Lattice constant c: theory against experiment

Sc2VO5 (I-4). Calculations give 14.54 Å with r2SCAN. Measurements give 14.605 Å (296 K, diffraction).

DyAl3B4O12 (R32). Calculations give 7.21 Å with PBEsol. In the lab it is 7.235 Å (single crystal, 100 K, single-crystal X-ray diffraction) and 7.249 Å (huntite).

ThAu2Si2 (I4/mmm). Calculations give 10.09 Å with r2SCAN. In the lab it is 10.347 Å (ThCr2Si2 type, annealed at 500 C, X-ray powder diffraction).

Sr2FeMoO6 (I4/m). Calculations give 7.933 Å with r2SCAN. Measurements give 7.9 Å (tetragonal double perovskite) and 7.9 Å (double perovskite, tetragonal I4/m, polycrystal, 298 K, 78.07% Fe/Mo order, XRD Rietveld).

GdFe2Ge2 (I4/mmm). Calculations give 9.86 Å with PBEsol and 10.1 Å with PBE. In the lab it is 10.478 Å (ThCr2Si2 type, powder, X-ray diffraction).

NaYSe2 (R-3m). Calculations give 20.78 Å with r2SCAN, 21.01 Å with PBE and 20.69 Å with PBEsol. Experiment gives 20.82 Å (NaFeO2 type).

CsZnSb (P63/mmc). Calculations give 12.15 Å with HSE06 and 12.15 Å with r2SCAN. In the lab it is 11.925 Å (single crystal, 100 K, single-crystal X-ray diffraction).

UAsSe (P4/nmm). Calculations give 8.164 Å with PBEsol. Experiment gives 8.422 Å (ZrSiS type) and 8.371 Å (diffraction).

UFe2Si2 (I4/mmm). Calculations give 9.152 Å with PBEsol. Experiment gives 9.544 Å.

CaCoSi (P4/nmm). Calculations give 7.287 Å with PBEsol and 7.682 Å with r2SCAN. Experiment gives 7.089 Å (X-ray diffraction).

Cs2CuF4 (I4/mmm). Calculations give 14.53 Å with PBE, 14.14 Å with r2SCAN and 14.18 Å with PBEsol. In the lab it is 14.03 Å (K2NiF4 type) and 14.032 Å (K2NiF4 type, diffraction).

tetragonal PbTiO3 (P4mm). Calculations give 4.054 Å with LDA, 4.194 Å with PBEsol, 4.408 Å with optB88-vdW, 4.68 Å with HSE06 and 4.364 Å with r2SCAN. Experiment gives 4.144 Å (tetragonal perovskite, 298 K), 4.157 Å (295 K, experimental ambient value quoted from Joseph et al.) and 4.142 Å (tetragonal perovskite, 298 K, X-ray powder diffraction).